First-principles data

1. SnSiO<sub>4</sub> (space group Cmmm), +1% uniaxial strain along [100], other dimensions held: r²SCAN calculated bandgap energy 2.83 eV
2. strontium bismuth oxide SrBi<sub>2</sub>O<sub>6</sub> (space group P-31m), -3% uniaxial strain along [0001]: HSE06@PBE calculated bandgap energy 2.63 eV; vs lab value: unstrained SrBi2O6 (P-31m): optical gap = 2.0 eV (diffuse reflectance)
3. WZ InAs, -4.5% biaxial strain in the (0001) plane, other dimensions held: PBEsol calculated bandgap energy 0.00 eV; vs lab value: InAs (wurtzite, P63mc): band gap = 0.44 eV (nanostructure, 300 K, polarized photocurrent spectroscopy)
4. nickel tantalum oxide NiTa<sub>2</sub>O<sub>6</sub> (space group P-1): PBEsol calculated bandgap energy 0.91 eV
5. Ge<sub>5</sub>SiN<sub>8</sub> (space group R-3m), -2.4% biaxial strain in the (0001) plane, other dimensions held: PBE0@PBE calculated bandgap energy 4.21 eV
6. sulvanite Cu<sub>3</sub>VS<sub>4</sub> (space group P-43m): r²SCAN calculated bandgap energy 1.21 eV; vs lab value: band gap = 1.55 eV (powder, optical spectroscopy)
7. Ga2PAs (space group Cm), +3% biaxial strain in the (001) plane: HSE06@PBE calculated bandgap energy 1.06 eV; vs lab value: unstrained Ga2PAs (alloy, F-43m): band gap = 2.0 eV (300 K)
8. tetragonal BaTiO<sub>3</sub>, +3% biaxial strain in the (110) plane: r²SCAN calculated bandgap energy 2.20 eV; vs lab value: BaTiO3 (P4mm): band gap = 3.2 eV (undoped)
9. Ge5HfN8 (space group I-4): HSE06@PBE calculated bandgap energy 2.97 eV
10. PbSnOCl2 (space group Pmmn): HSE06@PBE calculated bandgap energy 2.57 eV
11. GeSiN<sub>2</sub>O (space group P1), P1 order with 62% unlike pairs: HSE06 calculated bandgap energy 5.09 eV
12. ScAlO3 (space group R32), -2% uniaxial strain along [0001]: PBEsol calculated bandgap energy 4.26 eV